Simulation summary

Pb3 Sn1 Te5 Zn1 [R3m]
functional: HSE06
remark: doubtful: it includes the strain energy of another functional's geometry
E_f: -0.36 eV per atom

H1 La1 S2 [P2_1/m], [100] axis strained uniaxially by -1%
functional: LDA
calculated minimum direct energy gap: 2.384 eV

In1 La2 Si2 [Immm]
functional: PBEsol
lowest ω_opt(Γ) (< 0 if imaginary): 93.41 1/cm
electron-phonon mass enhancement parameter λ: 0.414
conduction-electron mean free path at 300 K: 5.331 nm

Bi2 O2 Se1 [I4/mmm], +2% biaxial strain parallel to (100)
functional: r2SCAN
atomic volume: 19.1 A^3/atom
lab value: unstrained Bi2 O2 Se1 (I4/mmm): volume = 18.49 Å³/atom (diffraction)

Cu2 S3 Se1 Sn1 Zn1 [Cm]
functional: MACE-MPA-0 (machine-learned potential)
isotropic aggregate VS: 2.212 km/s
θD from the mean sound velocity: 266.8 K

spinel Ni2GeO4, 8 GPa
functional: r2SCAN+rVV10
magnetic moment: 0.57 μB per atom

Sn2Ge3S2Se3 [R3m]
functional: HSE06
calculated minimum direct energy gap: 0.508 eV

α-GaN, [1-100] axis strained uniaxially by +1.2%
functional: N12-SX
calculated minimum direct energy gap: 3.377 eV
lab value: unstrained GaN (P63mc): band gap = 3.39 eV (300 K)